TlSe3Cl (space group R3m) by HSE06 -> calculated Eg (direct) 2.180 eV
Al2GeS (space group I-42d), (110) biaxial strain, ε = -1% by SG4 -> mean atomic volume 21.3 Å³/atom
Zn3HgSe2Te2 (space group P3m1) by r2SCAN (remark: doubtful: the gap is so narrow that the bands may be crossed or inverted) -> calculated Eg (direct) 0.111 eV
BiRuTa (space group F-43m) by PET-OMat-S (machine-learned potential) (remark: without LO-TO splitting) -> highest-frequency Γ mode without LO–TO splitting 196 cm-1
Pt3VY2 (space group R-3m) by PBEsol -> C13 108.0 GPa, C33 282.7 GPa, C44 50.27 GPa, largest on-site spin moment 0.531 Bohr magnetons, Voigt-Reuss-Hill Poisson ratio ν_VRH 0.308, vL (polycrystal) 4.557 km/s
Cd3Hg2SSe4 (space group Imm2) by Stillinger-Weber (force field) -> K0 54 GPa
double perovskite Ba2ScNbO6 (space group Fm-3m) by r2SCAN -> ρ_calc 6.041 g cm⁻³, mean distance to the closest neighbouring atom 2.195 Å, unit-cell edge length a 8.238 Å, mean bond length between the Sc site and its 6 nearest neighbours 2.119 Å [measured: a = 8.234 Å (X-ray powder diffraction)]
HgSrKAs (space group F-43m) by PBEsol -> mean atomic volume 28.6 Å³/atom